Simulation summary

We ran HSE06@PBE on Ca2AlTaO6 [No. 87] (at a pressure of 12 GPa) and found that its calculated minimum direct energy gap is 6.195 eV. We ran PBE0@PBE on HfSnO4 [No. 82] and found that its calculated minimum direct energy gap is 6.222 eV. We ran DFT-PBE on SnMgSSe [No. 25] (lattice parameters set to PbMgSSe values) and found that its calculated minimum direct energy gap is 1.268 eV. We ran r²SCAN+rVV10 on a freestanding sheet of Hf2ZrTi2S10 and found that its calculated minimum direct energy gap is 1.218 eV. When LaAsO3 [No. 11] is calculated with RPBE, the calculated minimum direct energy gap is 2.738 eV. We ran HSE06@PBE on a freestanding sheet of Pt3Se4S2 and found that its calculated minimum direct energy gap is 2.343 eV. When Cd2ZnS3 [I-4m2] is calculated with PBE0@PBE, the calculated minimum direct energy gap is 2.875 eV. We ran PBE0@PBE on Na2BiSbO6 [No. 146] (-0.5% (0001) biaxial strain) and found that its calculated minimum direct energy gap is 4.082 eV. We ran LDA (VWN) on a sheet of Pb4S2SeTe and found that its calculated minimum direct energy gap is 1.097 eV. We ran DFT-PBEsol on Y2GeSiO7 [No. 8] and found that its calculated minimum direct energy gap is 4.453 eV. We ran DFT-r2SCAN on thallium hexachlorostannate (Tl2SnCl6) [No. 225] and found that its calculated minimum direct energy gap is 2.960 eV. We ran DFT (LDA) on Sc4AsN3 [No. 8] (lattice parameters set to In4AsN3 values) and found that its calculated minimum direct energy gap is 0.622 eV. We ran DFT-HSE06 on scandium orthoniobate (ScNbO4) [No. 115] and found that its calculated minimum direct energy gap is 3.552 eV. When ScNbO4 (monoclinic wolframite-type, P2/c) is measured, the band gap is 4.8 eV (powder, UV-vis diffuse reflectance). When Al2AsP [No. 160] is calculated with DFT-PBE, the calculated minimum direct energy gap is 2.079 eV. We ran revPBE on La2ScAlO6 [No. 87] (+1.6% (001) biaxial strain) and found that its calculated minimum direct energy gap is 3.798 eV. When ScTaO2S2 [No. 166] is calculated with DFT-r2SCAN, the calculated minimum direct energy gap is 0.863 eV. We ran rev-vdW-DF2 on SnGe3Se4 [Pm] (+0.75% uniaxial strain along [010]) and found that its calculated minimum direct energy gap is 0.756 eV. When MgZn3O4 [No. 156] is calculated with HSE06@PBE, the calculated minimum direct energy gap is 2.883 eV. When MgZn3O4 (alloy, P63mc) is measured, the band gap is 3.83 eV (film, optical absorption). We ran HSE06@PBE on In2GaP3 [No. 44] (-0.8% uniaxial strain parallel to [001]) and found that its calculated minimum direct energy gap is 1.577 eV. We ran PBEsol+D3 on zincblende gallium mononitride and found that its calculated minimum direct energy gap is 1.798 eV. Experiment gives it a band gap of 3.3 eV (zincblende, 0 K). We ran mBJ on SnGeS4 [No. 82] (+1.6% uniaxial strain parallel to [100]) and found that its calculated minimum direct energy gap is 2.983 eV. When CdPSe3 [No. 148] is calculated with rev-vdW-DF2, the calculated minimum direct energy gap is 1.247 eV. We ran WC on a freestanding sheet of In2ClBr (+3% in-plane biaxial strain) and found that its calculated minimum direct energy gap is 2.450 eV. We ran HSEsol on MgZn2O3 [P-3m1] (at 3 GPa) and found that its calculated minimum direct energy gap is 3.502 eV. Experimentally, MgZn2O3 (alloy, P63mc) has a band gap of 3.99 eV (film, optical transmission). When TiGe [F-43m] is calculated with MS2, the calculated minimum direct energy gap is 0.228 eV. When Pb2HfTiO6 [No. 99] (+1.6% biaxial (001) strain at constant perpendicular cell length) is calculated with DFT-PBEsol, the calculated minimum direct energy gap is 2.104 eV. When WSTe [R3m] (at 2 GPa) is calculated with DFT (LDA), the calculated minimum direct energy gap is 1.715 eV. We ran DFT (LDA) on LiCaP [No. 189] (+1% (0001) biaxial strain) and found that its calculated minimum direct energy gap is 1.242 eV. When Be3ZnO3S [No. 6] is calculated with HSE06@PBE, the calculated minimum direct energy gap is 2.575 eV. When a sheet of Ga3SbTe6 is calculated with DFT-HSE06, the calculated minimum direct energy gap is 0.887 eV. When PbSiO4 [No. 119] is calculated with DFT-PBEsol (remark: doubtful: the gap is so narrow that the bands may be crossed or inverted), the calculated minimum direct energy gap is 0.762 eV. We ran PBE+D4 on CsCl-type caesium auride [No. 221] (+1.2% uniaxial strain parallel to [001]) and found that its calculated minimum direct energy gap is 1.568 eV.